At the TPSS level, trigonal Mo3Nb4Ti2 (P-3m1, trigonal) shows a density of states within about 0.2 eV of the Fermi level of 1.186 states/eV per atom. According to optB86b-vdW, MnIn (P6/mmm) (+1% uniaxial strain along [11-20]) has a density of states within about 0.2 eV of the Fermi level of 1.236 states/eV per atom, a spin polarisation near the Fermi level of -55.21 % and a largest spin moment on one atom of 3.139 μB. In experiments on unstrained FeGe (P6/mmm), the ordered moment is 1.7 μB (for Fe, roughly). According to DFT-PBEsol, kagome iron germanide (-3.6% axial strain in the [1-100] direction) has a density of states within about 0.2 eV of the Fermi level of 0.792 states/eV per atom, a spin polarisation near the Fermi level of -61.30 %, a largest spin moment on one atom of 1.582 μB, an energy relative to the unstrained cell of 12.94 meV/atom and a uniaxial stress, positive in tension of -7.866 GPa. At the WC level, rhombohedral Ag2LaZn (R-3m, rhombohedral) shows a density of states within about 0.2 eV of the Fermi level of 0.713 states/eV per atom and a mean Fermi velocity of 4.937 10⁵ m/s. At the OFR2 level, tetragonal Co2FeNPd (P4/mmm, tetragonal) (+1.12% shear deformation between [110] and [001]) shows a density of states within about 0.2 eV of the Fermi level of 0.655 states/eV per atom, a spin polarisation near the Fermi level of -60.21 %, a largest spin moment on one atom of 2.782 μB, an energy relative to the unstrained cell of 0.420 meV/atom and a shear stress of 0.889 GPa. According to DFT (LDA), orthorhombic AsLa2P4Sc3 (Imm2, orthorhombic) (+0.8% (010) biaxial strain) has a density of states within about 0.2 eV of the Fermi level of 0.134 states/eV per atom. According to DFT (LDA), orthorhombic AgCu (Pmmn, orthorhombic) has a density of states within about 0.2 eV of the Fermi level of 0.283 states/eV per atom and a mean Fermi velocity of 10.04 10⁵ m/s. At the TM level, rhombohedral Mo3Nb2 (R-3m, rhombohedral) (pressurized to 2 GPa) shows a density of states within about 0.2 eV of the Fermi level of 0.566 states/eV per atom. According to SCAN+rVV10, tetragonal Hf3PdRu2 (P4/mmm, tetragonal) has a density of states within about 0.2 eV of the Fermi level of 0.565 states/eV per atom. According to DFT-PBEsol, orthorhombic AsGa3S2 (Immm, orthorhombic) has a density of states within about 0.2 eV of the Fermi level of 0.253 states/eV per atom, a shear modulus (Hill average) of 43.66 GPa, a Young's modulus (Hill average) of 110.8 GPa, a Poisson's ratio (Hill average) of 0.270, a longitudinal speed of sound in a polycrystal of 5.044 km/s and a transverse speed of sound in a polycrystal of 2.833 km/s. According to DFT (LDA), orthorhombic CuMo2Rh (Pmmm, orthorhombic) (using the Mo2RhPt cell parameters) has a density of states within about 0.2 eV of the Fermi level of 0.713 states/eV per atom and a mean Fermi velocity of 4.268 10⁵ m/s. According to SCAN+rVV10, BaMg4Ge2Si (P4/mmm) has a density of states within about 0.2 eV of the Fermi level of 0.134 states/eV per atom. According to DFT-HSE06, L12 Ir3V (+1.5% axial strain in the [001] direction) has a density of states within about 0.2 eV of the Fermi level of 0.347 states/eV per atom, a mean Fermi velocity of 6.492 10⁵ m/s, an energy relative to the unstrained cell of 4.475 meV/atom and a uniaxial stress, positive in tension of 7.081 GPa. At the r²SCAN+SOC level, BaAlZn2Ga2 (P-3m1) (remark: doubtful) shows a density of states within about 0.2 eV of the Fermi level of 0.448 states/eV per atom. At the DFT-HSE06 level, cubic Mo4TaZr (F-43m, cubic) shows a density of states within about 0.2 eV of the Fermi level of 0.430 states/eV per atom, a shear modulus (Hill average) of 76.06 GPa, a Young's modulus (Hill average) of 205.8 GPa, an elastic constant C11 of 316.4 GPa, an elastic constant C12 of 191.6 GPa and an elastic constant C44 of 86.82 GPa. According to TPSS, orthorhombic MoNb3 (Cmcm, orthorhombic) has a density of states within about 0.2 eV of the Fermi level of 1.038 states/eV per atom. According to HSEsol, cubic PPdRu (F-43m, cubic) has a density of states within about 0.2 eV of the Fermi level of 0.308 states/eV per atom and a mean Fermi velocity of 9.074 10⁵ m/s. At the DFT-PBEsol level, Ba2Rh2Zn (Immm) shows a density of states within about 0.2 eV of the Fermi level of 0.367 states/eV per atom, a shear modulus (Hill average) of 18.42 GPa, a Young's modulus (Hill average) of 49.89 GPa, a Drude plasma energy (mean over directions) of 3.468 eV, a resistivity times mean free path, ρλ (mean over directions) of 23.58 10⁻¹⁶ Ω m² and a Poisson's ratio (Hill average) of 0.354. According to DFT (LDA), MoV2S6 (R-3) (+2.4% uniaxial strain along [11-20]) has a density of states within about 0.2 eV of the Fermi level of 0.675 states/eV per atom, an energy relative to the unstrained cell of 5.694 meV/atom and a uniaxial stress, positive in tension of 4.248 GPa. At the r²SCAN+SOC level, NbTiGe2 (P2/m) (on the lattice of HfTiGe2) shows a density of states within about 0.2 eV of the Fermi level of 0.524 states/eV per atom and a mean Fermi velocity of 4.517 10⁵ m/s. At the DFT-HSE06 level, orthorhombic Ca2CuIrN2 (Pmmm, orthorhombic) shows a density of states within about 0.2 eV of the Fermi level of 0.114 states/eV per atom. According to DFT-PBEsol, orthorhombic IrV (Pmma, orthorhombic) has a density of states within about 0.2 eV of the Fermi level of 1.349 states/eV per atom and a mean Fermi velocity of 2.850 10⁵ m/s. At the optB88-vdW level, hexagonal CTiZr2 (P-6m2, hexagonal) shows a density of states within about 0.2 eV of the Fermi level of 0.665 states/eV per atom. At the DFT-HSE06 level, orthorhombic NbTiZn (Imm2, orthorhombic) shows a density of states within about 0.2 eV of the Fermi level of 0.424 states/eV per atom and a mean Fermi velocity of 4.357 10⁵ m/s. At the SCAN level, rhombohedral FeNb2V3 (R-3m, rhombohedral) ((0001) in-plane biaxial strain of +3%, no out-of-plane cell relaxation) shows a density of states within about 0.2 eV of the Fermi level of 0.862 states/eV per atom. According to HISS, orthorhombic Cu3Ni (Cmmm, orthorhombic) has a density of states within about 0.2 eV of the Fermi level of 0.275 states/eV per atom and a mean Fermi velocity of 8.769 10⁵ m/s. At the DFT (LDA) level, trigonal CaMn2P2 (P-3m1, trigonal) shows a density of states within about 0.2 eV of the Fermi level of 0.622 states/eV per atom, a spin polarisation near the Fermi level of 15.54 % and a largest spin moment on one atom of 1.895 μB. At the DFT-HSE06 level, trigonal CaHg2Sn2Sr (P3m1, trigonal) shows a density of states within about 0.2 eV of the Fermi level of 0.090 states/eV per atom, a shear modulus (Hill average) of 29.23 GPa, a Young's modulus (Hill average) of 71.74 GPa, an elastic constant C11 of 93.08 GPa, an elastic constant C12 of 40.95 GPa and an elastic constant C13 of 23.09 GPa. According to DFT-r2SCAN, rhombohedral divanadium carbide (R-3m, rhombohedral) has a density of states within about 0.2 eV of the Fermi level of 0.859 states/eV per atom, a mean Fermi velocity of 2.389 10⁵ m/s, a Drude plasma energy (mean over directions) of 3.535 eV, a Drude plasma energy (in the basal plane) of 3.337 eV, a Drude plasma energy (along c) of 3.902 eV and a resistivity times mean free path, ρλ (mean over directions) of 9.999 10⁻¹⁶ Ω m². At the DFT-r2SCAN level, orthorhombic GaSe2Y3 (Immm, orthorhombic) (-1% (001) biaxial strain) shows a density of states within about 0.2 eV of the Fermi level of 0.197 states/eV per atom, an energy relative to the unstrained cell of 2.203 meV/atom and a mean in-plane stress, positive in tension of -1.455 GPa. According to DFT-HSE06, tetragonal FeOPdTe (P4/nmm, tetragonal) has a density of states within about 0.2 eV of the Fermi level of 0.336 states/eV per atom, a spin polarisation near the Fermi level of -3.23 % and a largest spin moment on one atom of 3.727 μB. At the rVV10 level, trigonal SSeTe4Zr3 (P3m1, trigonal) (-1% (0001) biaxial strain) shows a density of states within about 0.2 eV of the Fermi level of 0.271 states/eV per atom, an energy relative to the unstrained cell of 1.591 meV/atom and a mean in-plane stress, positive in tension of -0.925 GPa.